Compound	Symmetry	Functional	Volume [Å³/atom]	lab value
HfSnO$_{4}$	No. 65	MACE-MPA-0 (machine-learned potential)	13	-
LiAg$_{3}$	No. 221	PBEsol	16	-
Nb2CrFe	P4/mmm	MACE-MPA-0 (machine-learned potential)	15	-
Sb$_{4}$Se$_{3}$Te$_{3}$	No. 12	PBEsol+D3	29	-
TaW2Mo	Cmm2	EAM (force field)	16	-
Be2Pb2As3P	R3m	r²SCAN	23	-
Sr$_{2}$CuO$_{2}$I$_{2}$	No. 139	PBE+D3(BJ)	23	-
In$_{3}$AlP$_{3}$Sb	No. 8	PBEsol	26	-
Sc4Ti3O12	R-3	PBE	11	-
Al6P2SbAs3	Cm	PBE	24	-
Hf$_{5}$N$_{5}$S$_{2}$	No. 12	SevenNet-l3i5 (machine-learned potential)	14	-
hexagonal Pd2Ge	P-62m	PET-OMAD-S (machine-learned potential)	15	-
Ga2SeS	P-6m2	optB88-vdW	24	-
Sn$_{12}$Si$_{7}$Ge	No. 6	PET-OMat-S (machine-learned potential)	30	-
ThCo$_{2}$Sn$_{2}$	No. 129	PBEsol	19	-
Ga$_{5}$AlSbP$_{5}$	No. 8	PET-MAD-S 1.6 (machine-learned potential)	22	-
galena (PbS)	Fm-3m	r2SCAN+rVV10	26	volume 25.98 Å³/atom (200 K, diffraction)
RbAsF$_{6}$	No. 148	r²SCAN	15	-
2H-Ag	-	PET-MAD-S 1.6 (machine-learned potential)	17	volume 17.81 Å³/atom (diffraction)
ZnCd3Se4	P-43m	PBE+D3(BJ)	27	-
CsPbI$_{2}$Cl	No. 123	PBE	47	-
ScGaO$_{3}$	No. 161	SevenNet-0 (machine-learned potential)	11	-
W$_{2}$Mo	No. 164	SevenNet-0 (machine-learned potential)	16	-
Rb$_{2}$CdI$_{2}$Cl$_{2}$	No. 139	MS2	37	-
Cs$_{4}$SnPb$_{3}$Br$_{12}$	No. 229	r²SCAN	41	-
Al$_{2}$NP	No. 156	SevenNet-0 (machine-learned potential)	15	-
ScInO$_{3}$	No. 161	PBE	13	-
cubic antiperovskite Ba$_{3}$NBi	-	PBEsol	33	-
Lu4MgHgS8	F-43m	PBE+D3(BJ)	24	-
CoPdNi	No. 156	PBE	13	-
WZ AlAs	-	PBE	24	AlAs (F-43m): volume 22.67 Å³/atom (diffraction)
HfZr$_{2}$N$_{3}$	No. 71	PET-OMAD-S (machine-learned potential)	12	-